Compound  Space group  Case  Functional  Result  measured
Mn3ZnC  Pm-3m  +1.2% biaxial strain in the (110) plane  MACE-MPA-0 (machine-learned potential)  lowest optical phonon at the zone centre (negative if imaginary) 140.8 cm⁻¹  -
CdZn4Se5  R3m  on the lattice of CdZn4S5  HSE06  calculated smallest direct gap 2.413 eV  Cd0.2Zn0.8Se (alloy, zincblende, F-43m): band gap 2.37 eV (film, 300 K, spectroscopic ellipsometry)